Computed values

Crystal & Space group & Case & Functional & Remark & Result & measured \\
\hline
La2AgNiSb2 & P-6m2 & - & DFT (PBEsol) & - & heat of formation -0.80 eV atom⁻¹ & - \\
Ti$_2$TaMoSi$_4$ & Pmm2, no. 25 & - & hybrid DFT (HSE06) & - & computed energy gap 0.00 eV & - \\
diamond cubic tin & - & biaxially strained by +1% in the (110) plane & PET-OMat-S (machine-learned potential) & without LO-TO splitting & highest-frequency Γ mode without LO–TO splitting 175 cm-1 & Sn (alpha-Sn, diamond structure, Fd-3m): highest zone-centre phonon = 197 cm⁻¹ (film, Raman spectroscopy) \\
Li$_3$PTeSe$_3$ & Cm, no. 8 & +1.5% (100) biaxial strain, out-of-plane dimension fixed & PET-MAD-S 1.6+D3(BJ) (machine-learned potential) & - & strain-induced change in total energy 2.200 meV/atom; average in-plane stress (tensile positive) 0.969 GPa & - \\
Na2CdSnS4 & I-4 & +1.12% shear strain between [110] and [001] & OFR2 & doubtful: the cell may not be fully relaxed & computed energy gap 2.07 eV & - \\
LiCuInAlTe$_4$ & I$\bar{4}$, no. 82 & +3% strain applied along the [110] axis & DFT (r2SCAN) & - & unit-cell edge length c 12.30 Å; density 4.930 g/cc; avg. NN distance r$_{NN}$ 2.661 Å; minimum first-shell distance around Cu 2.608 Å; longest Cu–neighbour distance in the first coordination sphere 2.643 Å; mean transverse strain ε$_{trans}$ -0.822 % & - \\
Rh$_4$Ga$_3$Ge & P4/mmm, no. 123 & - & SevenNet-l3i5 (machine-learned potential) & - & C44 28.13 GPa; ν$_{VRH}$ 0.431; longitudinal acoustic velocity (polycrystalline average) 4.551 km s⁻¹; transverse acoustic velocity v$_T$ in polycrystalline form 1.582 km s⁻¹; Debye temperature from elastic wave velocities 220.5 K & - \\
BaCaMg4Sb2Bi2 & Cm & - & DFT (r2SCAN) & - & cell volume per atom 31.5 Å3/atom & - \\
TaTi$_2$N$_3$ & R32, no. 155 & - & LDA (VWN) & - & DOS near E$_F$ (about ±0.2 eV) 0.761 states/eV per atom & - \\
Ga2AlInN2As2 & Pm & - & DFT (PBEsol) & - & cell volume per atom 17.1 Å3/atom & - \\
NiNbP2 & P63/mmc & - & hybrid DFT (HSE06) & - & computed energy gap 0.00 eV & - \\
arsenic(III) sulfide (As$_2$S$_3$) & Pnma, no. 62 & - & PET-OMat-S+D3(BJ) (machine-learned potential) & - & cell volume per atom 21.0 Å3/atom & As2S3 (P21/c): volume = 23.14 Å³/atom (diffraction) \\
stannite Ag$_2$ZnSnTe$_4$ & - & - & SCAN0 & - & computed energy gap 1.16 eV & - \\
K$_2$NbBiO$_6$ & Fm$\bar{3}$m, no. 225 & - & PET-OMAD-S (machine-learned potential) & without LO-TO splitting & highest-frequency Γ mode without LO–TO splitting 787 cm-1 & - \\
V$_3$AgCu & I4mm, no. 107 & - & DFT (r2SCAN) & - & cell volume per atom 13.7 Å3/atom & - \\
Cu$_2$NiSiO$_4$ & P2/m, no. 10 & - & HLE17 & - & largest single-site spin moment (m$_{max}$) 1.548 μ_B & - \\
WNbZrSnS$_8$ & P$\bar{1}$, no. 2 & - & DFT (r2SCAN) & - & density 4.574 g/cc; avg. NN distance r$_{NN}$ 2.458 Å; a-axis lattice constant 6.842 Å; b-axis length 7.047 Å; unit-cell edge length c 7.464 Å; mean distance d$_{avg}$ of the 6 nearest atoms from the Nb site 2.477 Å & - \\
BaSnTe$_2$ & P4/mmm, no. 123 & - & DFT (r2SCAN) & doubtful: the cell and its end members may not have kept one structure & excess enthalpy over a mechanical mixture of Fm$\bar{3}$m SnTe and Fm$\bar{3}$m BaTe 101.3 meV/atom & - \\
Ag5Cu & Pmmm & - & DFT (PBEsol) & - & ρ(300 K) 2.1 μΩ cm & - \\
Sr$_4$S$_3$Se & Pm$\bar{3}$m, no. 221 & - & SCAN+rVV10 & - & heat of formation -2.46 eV atom⁻¹ & - \\
Ti$_2$GeSi$_3$ & P4/nmm, no. 129 & - & DFT (PBEsol) & - & DOS near E$_F$ (about ±0.4 eV) 0.806 states/eV per atom & - \\
GaIn3N4 & R-3m & - & DFT (PBEsol) & - & heat of formation 0.09 eV atom⁻¹ & - \\
gallium(II) telluride (GaTe) & Fmm2, no. 42 & - & HSE12 & - & computed lowest direct bandgap 1.764 eV & GaTe (P63/mmc): smallest direct gap = 1.45 eV (film, optical transmission) \\
AsTe & I4/mmm & - & hybrid DFT (HSE06) & - & DOS near E$_F$ (about ±0.2 eV) 0.266 states/eV per atom; average electron speed at the Fermi level 14.23 10⁵ m/s & - \\